We ran MACE-MPA-0 (machine-learned potential) on InCu₇O₄ (#12) (-3% biaxial strain parallel to (001), zero out-of-plane strain) and found that its softest optical mode frequency at q = 0 (negative if unstable) is 18.39 cm⁻¹.
When Co3FeSi4 (R3) is calculated with MACE-MPA-0 (machine-learned potential), the E_form is -0.61 eV per atom.
We ran PET-OMat-S (machine-learned potential) on GaScO₃ (#148) (-1.5% uniaxial deformation along [112̄0]) and found that its strain energy is 1.601 meV atom⁻¹ and its uniaxial stress (tension positive) is -3.052 GPa.
We ran PET-OMat-S (machine-learned potential) on Cu2CdPbTe4 (I-42m) and found that its E_form is -0.18 eV per atom.
When unstrained ZrS (tetragonal, P4/nmm) is measured, a = 3.55, c = 6.31 Å. We ran r²SCAN on zirconium monosulfide (#129) ((100)-plane biaxial strain: +1%) and found that its cell parameter along the c axis is 5.611 Å, its crystal density is 5.631 g/cm3, its mean NN distance is 2.621 Å, its d_min(Zr–first shell) is 2.621 Å, its distance from zirconium to the furthest atom in its first coordination sphere is 2.922 Å and its lattice strain perpendicular to the (100) planes is -1.024 %.
We ran RPBE on Hf₃Si₃N₈ (#174) (remark: doubtful: it includes the strain energy of another functional's geometry) and found that its E_form is -0.89 eV per atom.
When ThCr2Si2-type BaNi₂As₂ (-2.4% uniaxial deformation along [110]) is calculated with GGA-PBEsol, the N(E) within ~0.2 eV of EF is 0.767 states/eV per atom, the strain energy is 1.670 meV atom⁻¹ and the uniaxial stress (tension positive) is -1.219 GPa.
When HfSnSe4 (P2/m) is calculated with GGA-PBEsol (remark: doubtful: it includes the strain energy of another functional's geometry), the E_form is -0.83 eV per atom.
We ran GGA-PBEsol on ordered W₀.₆Mo₀.₄C (#8) ((100)-plane biaxial strain: -1.5%) and found that its N(E) within ~0.2 eV of EF is 0.177 states/eV per atom, its strain energy is 12.72 meV atom⁻¹ and its avg. in-plane stress (+ = tension) is -13.57 GPa.
Experiment gives MgGeO3 (ilmenite, R-3) at ambient pressure a density of 4.97 g/cm³. When magnesium metagermanate (#140) (at 5 GPa) is calculated with GGA-PBE, the lattice constant a is 5.130 Å, the cell parameter along the c axis is 7.345 Å, the crystal density is 4.980 g/cm3, the mean NN distance is 1.939 Å, the d_min(Mg–first shell) is 2.217 Å and the distance from magnesium to the furthest atom in its first coordination sphere is 2.217 Å.
We ran r²SCAN on orthorhombic tridymite (silicon dioxide) (#20) (+4.5% uniaxial deformation along [010]) (remark: doubtful) and found that its hole eff. mass (directional harmonic avg.) is 2.397 m_e.
When Ca2FeCoO5 (Cc) is calculated with r²SCAN, the largest on-site spin moment is 3.900 μB.
We ran HSE06+D3(BJ) on GeSSe (#5) (I212121 atomic arrangement) and found that its theoretical bandgap is 2.59 eV.
We ran GGA-PBEsol on HfTa3Cr2C6 (C2) (spins alternating (001) planes) and found that its crystal density is 11.83 g/cm3 and its mean NN distance is 2.155 Å.
When Li₂NbOsS₆ (#148) is calculated with GGA-PBEsol, the lattice constant a is 6.111 Å, the cell parameter along the c axis is 15.85 Å, the crystal density is 4.755 g/cm3, the mean NN distance is 2.360 Å, the d_min(Nb–first shell) is 2.419 Å and the distance from niobium to the furthest atom in its first coordination sphere is 2.419 Å.
In experiments on unstrained Co2Al5 (P63/mmc), the volume is 13.67 Å³/atom (diffraction). When Co₂Al₅ (#194) ((0001)-plane biaxial strain: +0.8%) is calculated with PET-MAD-S 1.6 (machine-learned potential), the cell volume per atom is 13.6 Å^3/atom.